{"formula": "LiSr₂ReO₆", "sg": "P4/mmm", "case": "P4/mmm-ordered, unlike-pair fraction 67%", "xc": "r²SCAN+rVV10", "volume per atom [Å³ per atom]": 12}
{"formula": "TiRuO₄", "sg": "P2₁/c", "xc": "PBE", "volume per atom [Å³ per atom]": 10}
{"formula": "ordered Li₃OCl₀.₅Br₀.₅", "sg": "P4/mmm", "case": "+3.6% [001] uniaxial strain", "xc": "r²SCAN+D4", "volume per atom [Å³ per atom]": 12}
{"formula": "In₃GaAl₂As₆", "sg": "P3m1", "xc": "GFN1-xTB (tight binding)", "volume per atom [Å³ per atom]": 25}
{"formula": "TaVO₅", "sg": "P2₁/m", "case": "+3% biaxial strain parallel to (010)", "xc": "PET-OMat-S (machine-learned potential)", "volume per atom [Å³ per atom]": 14, "experimental value": "unstrained TaVO5 (Pnma): volume = 16.19 Å³/atom (diffraction)"}
{"formula": "ordered Si₀.₁Ge₀.₉", "sg": "Imm2", "xc": "PBE", "volume per atom [Å³ per atom]": 23}
{"formula": "Pb₂SnTiO₆", "sg": "Fm3̄m", "xc": "PBE+U", "volume per atom [Å³ per atom]": 13}
{"formula": "AgMgAuSn", "sg": "F4̄3m", "case": "3 GPa", "xc": "PBEsol", "volume per atom [Å³ per atom]": 18}
{"formula": "Ni₃PdGe₄", "sg": "Pm", "xc": "r2SCAN", "volume per atom [Å³ per atom]": 14}
{"formula": "Fe₂Co₂PtNi", "sg": "P4mm", "case": "+3.6% biaxial strain parallel to (001)", "xc": "SevenNet-0 (machine-learned potential)", "volume per atom [Å³ per atom]": 12}
{"formula": "Sb₂SSeI₂", "sg": "Pmn2₁", "case": "-2.4% [010] uniaxial strain", "xc": "PBE+D3(BJ)", "volume per atom [Å³ per atom]": 29}
{"formula": "ordered In₀.₅Ga₂.₅P₂", "sg": "R3m", "xc": "PBE", "volume per atom [Å³ per atom]": 23}
{"formula": "HfZr₂CN₂", "sg": "P3m1", "xc": "PBEsol", "volume per atom [Å³ per atom]": 12}
{"formula": "Sc₅InN₆", "sg": "C2/m", "case": "+1% biaxial strain parallel to (001)", "xc": "PBE", "volume per atom [Å³ per atom]": 12}
{"formula": "K3TaO8", "sg": "I-42m", "xc": "vdW-DF-cx", "volume per atom [Å³ per atom]": 15}
{"formula": "ordered Ba₀.₅Sr₀.₅Sb₂O₆", "sg": "P2/m", "xc": "MACE-MPA-0 (machine-learned potential)", "volume per atom [Å³ per atom]": 16}
{"formula": "fluorite-type cobalt disilicide", "xc": "PBE", "volume per atom [Å³ per atom]": 13, "experimental value": "volume = 12.87 Å³/atom (diffraction)"}
{"formula": "Ti₃IrSi₄", "sg": "Pm", "xc": "r²SCAN+D3(BJ)-ATM", "volume per atom [Å³ per atom]": 14}
{"formula": "In₄NPAs₂", "sg": "P1", "case": "P1-ordered, unlike-pair fraction 58%", "xc": "PET-OMat-S (machine-learned potential)", "volume per atom [Å³ per atom]": 25}
{"formula": "Ga₂SbBr", "sg": "Cm", "xc": "PET-OMAD-S+D3(BJ) (machine-learned potential)", "volume per atom [Å³ per atom]": 26}
{"formula": "NiCu₇", "sg": "Cmmm", "xc": "EAM (force field)", "volume per atom [Å³ per atom]": 12}
{"formula": "ScNbO4", "sg": "Cmmm", "xc": "SevenNet-0 (machine-learned potential)", "volume per atom [Å³ per atom]": 12}
{"formula": "FeCoTi4O8", "sg": "F-43m", "xc": "PBEsol", "volume per atom [Å³ per atom]": 10}
{"formula": "h-boron nitride", "case": "+2% [11̄00] uniaxial strain", "xc": "vdW-DF-cx", "volume per atom [Å³ per atom]": 9, "experimental value": "unstrained BN (P63/mmc): volume = 9.04 Å³/atom (diffraction)"}
{"formula": "C", "sg": "Fd-3m", "case": "-1% biaxial strain in the (001) plane", "xc": "PBE", "volume per atom [Å³ per atom]": 6, "experimental value": "unstrained C (Fd-3m): volume = 5.67 Å³/atom (293 K, diffraction)"}
{"formula": "SrBiO₂I", "sg": "Cmcm", "case": "-1.5% [100] uniaxial strain", "xc": "PET-OMAD-S (machine-learned potential)", "volume per atom [Å³ per atom]": 22, "experimental value": "unstrained SrBiO2I (Cmcm): volume = 22.80 Å³/atom (diffraction)"}
{"formula": "ordered CdSe₀.₇₅S₀.₂₅", "sg": "Pm3̄m", "case": "+1% biaxial strain parallel to (001)", "xc": "PBEsol", "volume per atom [Å³ per atom]": 22}
{"formula": "Ba₃Au₂", "sg": "R3̄", "case": "2 GPa", "xc": "PBEsol", "volume per atom [Å³ per atom]": 33}
{"formula": "TaNb₂PO₁₀", "sg": "Pm", "xc": "MACE-MPA-0 (machine-learned potential)", "volume per atom [Å³ per atom]": 14}
{"formula": "InScO3", "sg": "R3c", "case": "at 15 GPa", "xc": "PBEsol", "volume per atom [Å³ per atom]": 11}
{"formula": "Li₂AgSn", "sg": "F4̄3m", "case": "5 GPa", "xc": "PBEsol", "volume per atom [Å³ per atom]": 16, "experimental value": "Li2AgSn (F-43m) at ambient pressure: volume = 17.58 Å³/atom (diffraction)"}
{"formula": "Ti₃N₂O₃", "sg": "Cmcm", "xc": "PET-OMAD-S (machine-learned potential)", "volume per atom [Å³ per atom]": 11}